## Cu6Pb in R-3m
HISS+SOC results
remark: doubtful: it relaxed to a cell whose proportions differ from the given one's by over 8%
computed band gap: 0.0 eV

## silicon diselenide (SiSe2) in Ibam, #72, +1.5% uniaxial deformation along [100]
SCAN0 results
computed band gap: 3.8 eV
observed: unstrained SiSe2 (phase not stated): band gap = 2.4 eV

## ordered Si0.5Sn0.5 in P4_122, #91, +3.6% [100]/[001] shear strain
HSE06 results
computed band gap: 0.3 eV

## ordered Sn0.5Ge0.5Sc2Se4 in R3m, #160
PBEsol results
computed band gap: 0.7 eV

## Ta3Co2Cu3 in P-62m, #189
PBEsol results
computed band gap: 0.0 eV

## Rb2PdO2 in Immm, #71
r²SCANh results
computed band gap: 2.5 eV

## In2O3 in C2/m
HSE06 results
computed band gap: 2.5 eV
observed: In2O3 (cubic, Ia-3): band gap = 2.8 eV (direct)

## Hf4S in Pm-3m, #221
HSE06 results
computed band gap: 0.0 eV

## LaGe in Cmcm
BEEF-vdW results
computed band gap: 0.0 eV
observed: LaGe (Pnma): band gap = 0 eV (a metal, no gap)

## HfTaW2Ge2 in P4mm, #99, using the HfTaV2Ge2 cell parameters
LAK results
computed band gap: 0.0 eV

## Sc4AsTe4 in C2/m, #12
PBEsol results
computed band gap: 0.0 eV

## C3H9ClSi in P2_1/m, #11, +1.8% [001]/[010] shear strain
M08-SO results
computed band gap: 9.1 eV

## Mg4WTe3O16 in C2, #5, biaxially strained by -2% in the (001) plane
r2SCAN results
computed band gap: 3.0 eV

## SrSn3Ti4O12 in Amm2, #38, -1.5% [010] uniaxial strain, lateral dimensions fixed
M06-SX results
computed band gap: 2.8 eV

## ScNiBi2 in P4/nmm, #129, using the GdNiBi2 cell parameters
PBEsol results
computed band gap: 0.0 eV

## AgNi2VS4 in P-42m, #111, biaxially strained by +1% in the (001) plane
v2-sregTM results
computed band gap: 0.0 eV